Calculated properties

formula & symmetry & method & heat of formation [eV per atom] & observed \\
\hline
YAB (yttrium aluminium borate) & - & revPBE+D3 & -2.77 & - \\
YbAgGe & P-62m & PBE+D3 & -0.55 & - \\
NbI5 & P-1 & r2SCAN meta-GGA & -0.55 & NbI5 (phase not stated): formation enthalpy -64.7 kcal/mol, or -0.468 eV/atom (298 K) \\
D-type dierbium trisulfide & - & PBE+D3 & -2.17 & - \\
tetragonal zirconium trialuminide & - & DFT (PBEsol) & -0.50 & formation enthalpy -206.4 kJ/mol (D023 tetragonal (tI16), 298 K, solution calorimetry in liquid Al) \\
C15 GdIr$_{2}$ & - & r²SCAN, corrected for spin-orbit coupling & -0.84 & formation enthalpy -210 kJ/mol (powder, direct synthesis calorimetry) \\
Ni$_{3}$Si (trinickel silicide) & Pm$\bar{3}$m & r²SCAN+rVV10 & -0.45 & formation enthalpy -149 kJ/mol (298 K) \\
tugarinovite (molybdenum(IV) oxide) & - & vdW-DF2 & -2.25 & formation enthalpy -589.5 kJ/mol, or -2.0366 eV/atom (298 K) \\